Calculated properties

When ordered MgS0.5Te0.5 (I-42d) is calculated with GW (G0W0 from PBEsol), the calculated smallest direct gap is 3.737 eV. When Mg8SeSTe6 (Pm) (+2% uniaxial strain along [010]) is calculated with PBEsol, the energy relative to the unstrained cell is 1.258 meV/atom and the uniaxial stress, positive in tension is 0.649 GPa. We ran PET-OMat-S (machine-learned potential) on MnP-type PdSi (Pnma) (-3.6% uniaxial strain along [001], other dimensions held) and found that its energy relative to the unstrained cell is 14.16 meV/atom and its uniaxial stress, positive in tension is -8.715 GPa. When Ti2NAs (P63/mmc) is calculated with HSE06, the elastic constant C33 is 376.3 GPa, the elastic constant C44 is 165.8 GPa, the Poisson's ratio (Hill average) is 0.241, the longitudinal speed of sound in a polycrystal is 7.810 km/s, the transverse speed of sound in a polycrystal is 4.560 km/s and the elastic Debye temperature is 647.2 K. When SrTlB2O6 (R-3) is calculated with HSE06, the lowest optical phonon at the zone centre (negative if imaginary) is 104.1 cm⁻¹. When YZrIr2Al (I-4m2) ([001] axis strained uniaxially by +1.2%) is calculated with r2SCAN+SOC, the volume is 19.9 Å³ per atom. We ran PBEsol on BeCaSnSiP4 (I-4) (remark: doubtful) and found that its static dielectric constant is 14.2. We ran mBEEF on Sr3Ca2ZnN3Cl3 (Cm) (remark: doubtful) and found that its hole mass (harmonic mean over directions) is 1.789 m_e. We ran GAM on HfZr2GeO8 (Cmm2) (remark: doubtful: it includes the strain energy of another functional's geometry) and found that its formation energy is -2.55 eV per atom. When CSi7 (R3) is calculated with PBEsol (remark: doubtful: the cells may differ in a second way, such as a distortion that only some of them made, so their differences needn't come from the stated change), the lowest optical phonon at the zone centre (negative if imaginary) is 126.7 cm⁻¹. We ran r2SCAN+D3(BJ)-ATM on CdGa4P4Se (R3m) and found that its calculated band gap is 1.73 eV. When Ta2Zr2GeSi (P4mm) is calculated with vdW-DF3-opt1, the density of states within about 0.2 eV of the Fermi level is 0.679 states/eV per atom. We ran HSE06 on MgAl2HfO6 (R3) (using the MgGa2HfO6 cell parameters) and found that its lowest optical phonon at the zone centre (negative if imaginary) is 175.8 cm⁻¹. We ran PBEsol on SrB2C2 (I4/mcm) and found that its volume is 11.7 Å³ per atom. When Cd2SnSiAs4 (I-4) is calculated with PBEsol, the elastic constant C44 is 37.46 GPa, the Poisson's ratio (Hill average) is 0.302, the longitudinal speed of sound in a polycrystal is 4.232 km/s, the transverse speed of sound in a polycrystal is 2.254 km/s and the elastic Debye temperature is 253.9 K. We ran r2SCAN on BaHfAs2O8 (C2/m) and found that its lowest optical phonon at the zone centre (negative if imaginary) is 27.08 cm⁻¹, its mean electronic relative permittivity is 3.041 and its long-wavelength refractive index (mean over directions) is 1.744. When MgTlSbCl6 (P312) is calculated with LDA (remark: doubtful: it relaxed to a cell whose proportions differ from the given one's by over 8%), the bulk modulus is 23 GPa. When MgScCu2Ag2 (Imm2) is calculated with r2SCAN+D3(BJ)-ATM+SOC, the volume is 16.5 Å³ per atom. We ran r2SCAN on CsNbO3 (P4mm) and found that its volume is 18.1 Å³ per atom. Experimentally, CsNbO3 (P21/c) has a volume of 18.67 Å³/atom (diffraction). We ran PBEsol on Ba2Al7Si (P-4m2) and found that its lowest optical phonon at the zone centre (negative if imaginary) is 46.87 cm⁻¹, its resistivity from phonons at 300 K (in the basal plane) is 19.60 μΩ cm, its resistivity from phonons at 300 K (along c) is 200.5 μΩ cm, its electron-phonon coupling constant λ is 0.366 and its electrons' mean free path at 300 K is 8.640 nm. When HfZrSe3Te (P3m1) is calculated with rVV10, the formation energy is -1.17 eV per atom. We ran PBEsol on RbLi2As (R-3m) and found that its bulk modulus is 21 GPa. We ran SevenNet-0 (machine-learned potential) on Zr2Pt2GePb (R3m) and found that its bulk modulus is 121 GPa. When TaWMo4 (Cmmm) ((010) in-plane biaxial strain of -3%) is calculated with r2SCAN, the lowest optical phonon at the zone centre (negative if imaginary) is 143.3 cm⁻¹.